Simulation summary

Task: estimate the GGA-PBEsol result for BN in F-43m (-3% biaxial strain in the (110) plane).
Answer: hole effective mass m_h* harmonically averaged over directions 0.522 mₑ, E(ε) − E(0) 36.58 meV per atom and average in-plane stress (tensile positive) -34.50 GPa

Q: What does GGA-PBE give for ordered Ta0.5Nb0.5C in P-6m2, #187?
A: The formation energy per atom is -0.22 eV atom⁻¹.

Q: What does r²SCAN give for W3Nb in Pm-3m, #221?
A: The formation energy per atom is 0.55 eV atom⁻¹.

Q: What does GGA-PBEsol give for NaTiS2 in R-3m, #166 (remark: doubtful)?
A: The ρ_ph(300 K) in the ab plane is 112.5 micro-ohm cm, the phonon-limited resistivity along the c axis at 300 K is 1049 micro-ohm cm, the λ is 1.055 and the mean free path of electrons at 300 K is 1.179 nm.

Q: What does GGA-PBEsol give for RuNi in P4/mmm, #123?
A: The ρ_calc is 11.12 g/cm^3, the avg. NN distance r_NN is 2.564 Å, the unit-cell edge length a is 2.565 Å, the unit cell dimension c is 3.626 Å and the average Ni-site bond length (12 nearest neighbors) is 2.564 Å.

Measurements on unstrained CaTe (Fm-3m) find a volume of 31.93 Å³/atom (diffraction).
Q: What does PBE+D3(BJ) give for rock salt CaTe in Fm-3m, #225 (ε_biax = +2% in the (001) plane)?
A: The atomic volume is 32.3 A^3/atom.

When MgZnO2 (alloy, P63mc) is measured, the band gap is 4.5 eV (film).
Q: What does GW (G₀W₀@PBEsol) give for MgZnO2 in P-6m2?
A: The computed minimum direct energy gap is 3.815 eV.

Q: What does GGA-PBEsol give for face-centered cubic Ir ((001) plane strained biaxially by +3%, remaining dimensions unchanged)?
A: The avg. NN distance r_NN is 2.749 Å, the shortest Ir–X distance (X in the first shell) is 2.749 Å and the distance from Ir to its farthest first-shell neighbor is 2.790 Å.

Measurements on CdSe (P63mc) find a shear modulus of 15.3 GPa, a Young's modulus of 42 GPa, a C11 of 74 GPa (hexagonal, class 6mm), a C12 of 46.09 GPa (single crystal, 300 K) and a C13 of 39.3 GPa (hexagonal, single crystal, constant electric field).
Q: What does GGA-PBEsol give for wurtzite CdSe in P6_3mc, #186?
A: The Voigt–Reuss–Hill shear modulus is 14.81 GPa, the Young's modulus E in the Hill approximation is 40.60 GPa, the C11 is 73.00 GPa, the C12 is 44.56 GPa and the C13 is 38.03 GPa.

Task: estimate the GFN1-xTB (tight binding) result for alpha-Ti (ε_biax = -1.6% in the (0001) plane) (remark: without LO-TO splitting).
Answer: maximum zone-center phonon frequency (no LO-TO splitting) 303 1/cm

Task: estimate the GGA-PBE result for MgCd2S3 in I-4m2, #119.
Answer: atomic volume 25.5 A^3/atom

Q: What does r²SCAN+SOC give for Sr2N in R-3m, #166?
A: The density of states within about 0.2 eV of the Fermi energy is 0.287 states/eV per atom and the avg. Fermi velocity v_F is 5.191 10⁵ m/s.

Task: estimate the GW (G₀W₀@PBE) result for AlBN2 in P-4m2, #115 (ε_biax = +1.5% in the (001) plane).
Answer: computed minimum direct energy gap 4.404 eV

In the lab, KCl (Fm-3m) shows an electron mass of 0.922 m_e (polaron mass, cyclotron resonance).
Q: What does GGA-PBE give for rock salt KCl in Fm-3m, #225?
A: The CBM effective mass is 0.45 mₑ.

In experiments on AuAl2 (Fm-3m), the formation enthalpy is -30.2 kcal/mol (298 K).
Q: What does GGA-PBEsol give for purple plague (AuAl2) in Fm-3m, #225?
A: The formation energy per atom is -0.45 eV atom⁻¹.

Measurements on Cd0.5Zn0.5Se (alloy, F-43m) find a band gap of 2.1 eV (experimental value quoted from Adachi's 2009 compilation).
Q: What does GGA-PBE give for ordered Cd0.5Zn0.5Se in P-4m2, #115?
A: The computed band gap is 0.71 eV.